Calculated properties

* CdZnW2O8 (P2), -1% biaxial strain in the (001) plane: DFT (PBEsol) a-axis lattice constant 4.789 angstrom, cell parameter along the b axis 5.784 angstrom, lattice constant c 5.048 angstrom, calculated density 7.998 g/cm3, mean nearest-neighbor separation 1.894 angstrom, shortest O nearest-neighbour distance 1.798 angstrom
* Hf2ZrTiS8 (P-42m), at 5 GPa: DFT-LDA a-axis lattice constant 6.002 angstrom, lattice constant c 6.051 angstrom, calculated density 5.732 g/cm3, mean nearest-neighbor separation 2.408 angstrom
* MgCdBr4, sheet: DFT (PBEsol) a-axis lattice constant 3.890 angstrom, cell parameter along the b axis 6.758 angstrom, mean nearest-neighbor separation 2.694 angstrom, z_max − z_min of the atomic positions 3.099 angstrom
* Cr2SiO5 (Cmc21): PBE+U a-axis lattice constant 14.20 angstrom, cell parameter along the b axis 5.313 angstrom, lattice constant c 5.241 angstrom
* Al1 Cu1 Fe1 Zn1 (P4mm), P = 8 GPa: DFT (PBE) a-axis lattice constant 2.671 angstrom, lattice constant c 6.862 angstrom, calculated density 7.181 g/cm3, mean nearest-neighbor separation 2.541 angstrom
* Ba1 Mn1 O6 Sr1 W1 (F4̄3m), P = 8 GPa: DFT (PBEsol) a-axis lattice constant 7.809 angstrom, calculated density 7.807 g/cm3, mean nearest-neighbor separation 2.102 angstrom, shortest O nearest-neighbour distance 1.933 angstrom, longest O bond length in the first coordination shell 1.972 angstrom, volumetric strain -9.480 %
* Cs1 Mn2 P2 (I4/mmm), ε_biax = -0.8% in the (001) plane: DFT (PBEsol) a-axis lattice constant 3.727 angstrom, lattice constant c 14.57 angstrom, calculated density 5.001 g/cm3, mean nearest-neighbor separation 2.510 angstrom, shortest Mn nearest-neighbour distance 2.249 angstrom, longest Mn bond length in the first coordination shell 2.249 angstrom [experiment: unstrained Cs1 Mn2 P2 (I4/mmm): a = 4.098, c = 14.215 Å (diffraction)]
* C6 Nb5 Ta1 (P6̄), ε_biax = +2% in the (0001) plane: DFT (r2SCAN) a-axis lattice constant 5.417 angstrom, lattice constant c 5.910 angstrom, calculated density 7.933 g/cm3, mean nearest-neighbor separation 2.179 angstrom, shortest Nb nearest-neighbour distance 2.157 angstrom, longest Nb bond length in the first coordination shell 2.238 angstrom
* TaSbO5 (I4mm), at 8 GPa: DFT (r2SCAN) a-axis lattice constant 5.259 angstrom, lattice constant c 8.794 angstrom, calculated density 5.226 g/cm3, mean nearest-neighbor separation 1.864 angstrom, shortest Sb nearest-neighbour distance 1.878 angstrom, longest Sb bond length in the first coordination shell 1.884 angstrom
* Ce2 O6 Pb1 Sr1 (R3): DFT (PBEsol) a-axis lattice constant 6.096 angstrom, lattice constant c 15.02 angstrom, calculated density 6.917 g/cm3, mean nearest-neighbor separation 2.287 angstrom, shortest Ce nearest-neighbour distance 2.213 angstrom, longest Ce bond length in the first coordination shell 2.284 angstrom
* LiFe6P4 (P-6m2): DFT (PBE) a-axis lattice constant 6.788 angstrom, lattice constant c 3.127 angstrom
* As1 Pt1 Sr1 (P6₃/mmc), uniaxial strain ε = -2.4% along [11̄00]: DFT (PBE) a-axis lattice constant 4.233 angstrom, lattice constant c 9.144 angstrom, calculated density 8.222 g/cm3, mean nearest-neighbor separation 2.740 angstrom, shortest As nearest-neighbour distance 2.454 angstrom, longest As bond length in the first coordination shell 2.473 angstrom [experiment: unstrained As1 Pt1 Sr1 (modified Ni2In type, P63/mmc): a = 4.246, c = 8.967 Å]
* Al1 In7 P3 Sb5 (P3m1), ε_biax = +2.4% in the (0001) plane: DFT (PBEsol) a-axis lattice constant 4.486 angstrom, lattice constant c 28.54 angstrom, calculated density 5.117 g/cm3, mean nearest-neighbor separation 2.662 angstrom, shortest Sb nearest-neighbour distance 2.777 angstrom, longest Sb bond length in the first coordination shell 2.833 angstrom
* Ag1 Te2 Y1 (P4̄2₁m): DFT (r2SCAN) a-axis lattice constant 7.160 angstrom, lattice constant c 4.671 angstrom, calculated density 6.268 g/cm3, mean nearest-neighbor separation 2.930 angstrom [experiment: a = 7.149, c = 4.593 Å (low-temperature tetragonal, powder XRD), density = 6.45 g/cm³ (tetragonal, AgGdTe2 type, X-ray)]
* Mo3S4Se2, sheet: DFT-LDA a-axis lattice constant 3.161 angstrom, cell parameter along the b axis 16.41 angstrom, mean nearest-neighbor separation 2.403 angstrom, z_max − z_min of the atomic positions 3.268 angstrom, shortest Se nearest-neighbour distance 2.496 angstrom, longest Se bond length in the first coordination shell 2.501 angstrom
* molybdenum (Mo) (Im3̄m): DFT (PBEsol) a-axis lattice constant 3.131 angstrom, calculated density 10.38 g/cm3, mean nearest-neighbor separation 2.711 angstrom [experiment: a = 3.147 Å (body-centred cubic), density = 10.22 g/cm³ (at STP)]